revTPSS predicts that CdCr2Se4 spinel has a K0 of 71 GPa. In experiments on it, the bulk modulus is 81 GPa (powder, 300 K, synchrotron XRD in helium).
r²SCAN+D4 gives Mo2BC (Cmcm) a K0 of 340 GPa.